compound & symmetry & system & method & remark & computed band gap [eV] & lab value \\
\hline
ordered Sc$_{0.5}$Al$_{0.5}$N & Pmmn & -1.5% axial strain in the [100] direction & HSE06 & - & 1.88 & - \\
AgCNSe & Pnnm & - & HSE06 & - & 3.01 & - \\
Cs$_{2}$CaGeCl$_{6}$ & Fm-3m & - & HSE06 & - & 4.75 & - \\
Sc2GaN3 & P21/m & on the lattice of Sc2InN3 & HSE06 & - & 2.00 & - \\
Rb$_{6}$H$_{4}$IBr & C2/m & at the lattice parameters of Cs$_{6}$H$_{4}$IBr & DD-r²SCANH & - & 5.79 & - \\
GaAlNAs & P222$_{1}$ & - & HSE06 & - & 0.00 & - \\
LaIrAs$_{2}$ & R-3m & - & HSE06 & - & 0.00 & - \\
La$_{2}$RuSe & P4/mmm & - & r²SCAN+SOC & - & 0.00 & - \\
Ti$_{2}$Rh & I4/mmm & ε$_{biax}$ = +1% in the (100) plane & AM05 & - & 0.00 & unstrained Ti2Rh (phase not stated): band gap 0 eV (a metal, no gap) \\
HgPb2Sn2Te5 & Imm2 & - & HSE06 & - & 0.00 & - \\
alpha-MgCl2 & R-3m & - & LDA & - & 5.26 & band gap 7.5 eV (estimated from Cl K X-ray emission and absorption spectra) \\
HfAgIn & P6$_{3}$/mmc & at the lattice parameters of HfPdIn & HISS & - & 0.00 & - \\
Sc2GeS4 & R-3m & - & HISS+SOC & - & 0.00 & - \\
ordered Sr$_{0.5}$Ca$_{0.5}$PdO$_{3}$ & Amm2 & - & PBEsol+DMFT & - & 1.89 & - \\
Ba$_{2}$OsBiO$_{6}$ & R-3 & under 1.5 GPa pressure & HISS & not the ground state & 2.75 & - \\
tetragonal strontium hafnate & I4/mcm & - & r²SCAN+D3(BJ)-ATM & - & 4.72 & SrHfO3 (cubic perovskite, Pm-3m): band gap 6.1 eV \\
C3S2 & Cmce & at 0.5 GPa & rVV10 & - & 1.53 & - \\
Mo3S3Se2Te & P3m1 & +1.6% uniaxial strain along [1-100] & r²SCAN+D3(BJ) & - & 0.00 & - \\
wurtzite GaP & P63mc & at 0.5 GPa & RS-DDH & - & 2.10 & GaP (P63mc): band gap 2.19 eV (nanostructure, film, 10 K, photoluminescence excitation) \\
TaRuNiCu & P-1 & - & HSE12s & - & 0.00 & - \\
ordered MgSn$_{0.5}$Ge$_{0.5}$N$_{2}$ & Pmn2$_{1}$ & -0.5% axial strain in the [100] direction & DD-RSH-CAM & - & 3.35 & - \\
Ta6TeS3 & Amm2 & - & vdW-DF3-opt2 & - & 0.00 & - \\
Tl$_{2}$SCl$_{6}$ & Fm-3m & at the lattice parameters of Cs$_{2}$SCl$_{6}$ & r2SCAN & - & 2.49 & - \\
As$_{4}$S$_{3}$O & P1 & ε$_{biax}$ = +1.5% in the (001) plane & HSE06+D3(BJ) & - & 0.77 & - \\